Simulation summary

| compound | space group | case | method | result | experiment |
|---|---|---|---|---|---|
| ordered Sn$_{0.625}$Si$_{0.375}$ | Amm2, no. 38 | - | GFN1-xTB (tight binding) | min. optical phonon freq. at Γ (imag. as negative) -30.11 cm^-1 | - |
| SrSnF6 | P312 | +5.4% shear strain between [11-20] and [1-100] | DFT-HSE06 | calculated electronic band gap 8.0 eV | - |
| Mg2ScPd2 | C2/m | - | DFT-PBEsol | electronic density of states near the Fermi level (within about 0.2 eV) 0.483 states/eV per atom; Drude plasma energy ħω_p averaged over directions 4.021 eV; ρ$_{0λ}$ averaged over transport directions 16.27 10⁻¹⁶ Ω m² | - |
| zinc telluride ZnTe | - | -1.2% uniaxial strain along [001] | bond-order (force field) | volume 27 Å³ per atom | unstrained ZnTe (F-43m): volume = 28.22 Å³/atom (diffraction) |